At the HSE06@PBE level, Al₂GaPAs₂(010) surface in Imm2 (film thickness 11.9 Å) shows a calculated smallest direct gap of 2.321 eV.

According to HSE06, SrV₂O₆(110) surface in C2/m (film thickness 13.4 Å) (remark: doubtful: the cells may differ in a second way, such as a distortion that only some of them made, so their differences needn't come from the stated change) has an electron affinity of 3.7 eV.

At the MACE-MPA-0 (machine-learned potential) level, a neutral Ge monovacancy (VGe) (8-fold site) in Ru₃PtNi₃Ge₄ in P3m1 (33-atom cell, chemical potentials of the pure elements) shows a formation energy of 3.1 eV.

At the r2SCAN level, Li replacing Ni (LiNi) in HfNi₄Au in F4̄3m (site fraction 1/16) shows a substitution energy of 0.5 eV.

According to optPBE-vdW, W replacing Nb (WNb) (next to 8 Mo and 6 Nb) in Nb₄Mo₅ in P3̄m1 (site fraction 1/16) has a density of states within about 0.4 eV of the Fermi level of 0.565 states/eV per atom.

At the optB88-vdW level, the (100) surface of Ba2Au5Ga in I4mm (9.8 Å film) shows a work function of 4.1 eV.

According to r2SCAN, the neutral vacancy (VPo) in Po in R3̄m (simulation box of 32 atoms) has a density of states within about 0.4 eV of the Fermi level of 0.558 states/eV per atom.

At the LDA level, TiTaFeCo(110) surface in F4̄3m (film thickness 8.4 Å) shows a magnetic moment of 0.0 μB per atom.

According to SevenNet-0 (machine-learned potential), Cu3AsSe4 in P-43m has a formation energy of -0.2 eV per atom. As measured, Cu3AsSe4 (I-42m) has a formation enthalpy of -150 kJ/mol, or -0.19 eV per atom (at 298 K, by electromotive force measurements).

At the MACE-MPA-0 (machine-learned potential) level, neutral antisite Ti on the Sb sublattice (TiSb) (next to 2 Pt and 8 Ti) in Ti₁₀PtSb₅ in I422 (32-atom cell, chemical potentials of the pure elements) shows a formation energy of 1.1 eV.

At the r2SCAN+SOC level, TaV₅C₄(100) surface in C2/m (film thickness 6.1 Å) shows a density of states within about 0.2 eV of the Fermi level of 0.993 states/eV per atom.

According to HISS, Y₅CuGa₄(110) surface in P4/mmm (film thickness 9.8 Å) has a calculated band gap of 0.0 eV.

At the HSE06 level, Ti replacing As (TiAs) in enargite Cu₃AsS₄ (site fraction 1/4) shows a calculated gap between filled and empty levels of 0.000 eV.

At the r2SCAN level, NbWTi₂C₄ in C2/m shows a lattice constant a of 5.348 Å, a lattice constant b of 3.090 Å, a lattice constant c of 10.29 Å, a density of 8.334 g/cm³, a mean distance to the nearest neighbour of 2.179 Å and a mean distance from Nb to its 6 nearest neighbours of 2.217 Å.

According to r2SCAN+SOC, a Bi-for-Ir substitution (site 2 of 2) in intermetallic TaIr in Pmma (1 in 12) has a density of states within about 0.4 eV of the Fermi level of 0.700 states/eV per atom.

At the WC level, FeCoSn2 in P4/mmm shows a magnetic moment of 0.4 μB per atom.

At the PET-MAD-S 1.6 (machine-learned potential) level, Ta₈Mo in I4/mmm shows a shear modulus (Hill average) of 48.86 GPa, a Young's modulus (Hill average) of 131.8 GPa, an elastic constant C11 of 195.2 GPa, an elastic constant C12 of 119.8 GPa, an elastic constant C13 of 119.3 GPa and an elastic constant C33 of 201.9 GPa.

According to vdW-DF3-opt2, Ca₅Pt₂ in P1̄ has a density of states within about 0.4 eV of the Fermi level of 0.552 states/eV per atom.

According to PBEsol, the (001) surface of NiCuAl in Cmcm (3.8 Å film) has a surface energy of 2.1 J/m².

According to vdW-DF2, TaNi₄Ga(100) surface in C2/m (film thickness 8.5 Å) (remark: doubtful: it includes the strain energy of another functional's geometry) has a surface energy of 1.2 J/m².

According to N12-SX, BaSrSi in F-43m has a calculated band gap of 0.5 eV.

According to r2SCAN, MoGaO₃(110) surface in C2/c (film thickness 13.4 Å) (remark: not the ground state) has a mean distance to the nearest neighbour of 1.867 Å, a distance between the film's outermost nuclei of 12.61 Å and a shortest distance between two atoms of 1.786 Å.

According to HSE06, WIr₃ in Pm3̄m has a density of states within about 0.2 eV of the Fermi level of 0.505 states/eV per atom and a mean Fermi velocity of 5.731 10⁵ m/s.

According to r2SCAN, Cl replacing S (ClS) in Cu₂ZnSiS₂Se₂ in C2 (doped with 25% chlorine) has a net spin moment of the cell of 1 μB and a largest spin moment on one atom of 0.263 μB.